DFT results

1. NbFeIrNi in Pmmm, -4.5% biaxial strain in the (001) plane, other dimensions held: TPSS magnetic moment per atom 0.36 μ_B/atom
2. pyrochlore V$_2$Lu$_2$O$_7$, under an applied pressure of 8 GPa: DFT-PBEsol magnetic moment per atom 0.18 μ_B/atom [observed: V2Lu2O7 (Fd-3m): net moment 0.176 μB/atom (at 5 K, by magnetisation measurements, on a polycrystal)]
3. C18H8N4S2 in C2/m: rVV10 cell volume per atom 10.5 Å^3/atom
4. Ti3MoAl2 in P4/mmm, at 2 GPa: DFT (r2SCAN) ΔV/V$_0$ -1.454 %
5. CaMn7O12 in Im-3: DFT-PBEsol (remark: not the ground state) magnetic moment per atom 1.33 μ_B/atom
6. HfTi2Zn3 in P4/mmm: DFT (r2SCAN) bulk elastic modulus 124 GPa
7. tetragonal Ni$_{12}$Pt$_3$Fe in P4/mmm: MACE-MPA-0 (machine-learned potential) Hill-averaged shear modulus G$_H$ 93.71 GPa, aggregate Young's modulus Y (VRH) 245.2 GPa, elastic stiffness coefficient c$_{11}$ 293.6 GPa, elastic stiffness coefficient c$_{12}$ 172.6 GPa, elastic stiffness coefficient c$_{13}$ 173.9 GPa, elastic stiffness coefficient c$_{33}$ 288.9 GPa
8. monoclinic TaCd$_2$N$_3$ in C2/m, uniaxially strained by +0.8% along [100]: DFT-PBEsol cell volume per atom 12.4 Å^3/atom
9. trigonal ordered Sn$_{0.5}$Ge$_{0.125}$Si$_{0.375}$ in P3m1: MACE-MPA-0 (machine-learned potential) wavenumber of the lowest-lying optical phonon at the Brillouin zone centre (negative if imaginary) 38.58 cm⁻¹
10. triclinic Rb$_2$Sb$_2$SSe$_3$ in P1: DFT (r2SCAN) speed of sound (shear waves, polycrystal) 1.228 km s⁻¹, θ$_D$ from elastic constants 123.9 K
11. tetragonal Ga$_2$CuIr$_4$Mn in P4/mmm: DFT-PBEsol (remark: not the ground state) magnetic moment per atom 0.42 μ_B/atom
12. tetragonal SnAu$_3$Pt$_4$ in I4/mmm: DFT-PBEsol heat of formation -0.12 eV/atom
13. orthorhombic C$_4$H$_{10}$N$_2$O$_2$ in Pnma, (100) biaxial strain, ε = -0.8%: r2SCAN+D4 cell volume per atom 9.3 Å^3/atom [observed: unstrained C4H10N2O2 (Pnma): volume 10.03 Å³/atom (293 K, diffraction)]
14. rhombohedral Al$_4$InAs$_4$Sb in R3m, (0001) biaxial strain, ε = -1%: hybrid DFT (HSE06) calculated min. direct gap 1.336 eV, m$_h$* (harmonic average over directions) 0.267 m₀, E(ε) − E(0) 2.402 meV per atom, mean in-plane stress σ$_∥$ (positive = tensile) -1.524 GPa
15. orthorhombic Cd$_3$BeSe$_2$Te$_2$ in Pmm2: DFT-PBEsol lowest photon energy hν with α ≥ 10 μm⁻¹ 2.159 eV, reflectivity at 589 nm 28.99 %, refractive index at a wavelength of 589 nm 3.271, 589 nm extinction coefficient 0.427, refractive index at a wavelength of 193 nm 1.627, 193 nm extinction coefficient 2.176
16. hexagonal MgSiB$_4$ in P6/mmm: hybrid DFT (HSE06) DOS within ~0.4 eV of E$_F$ 0.133 states/eV per atom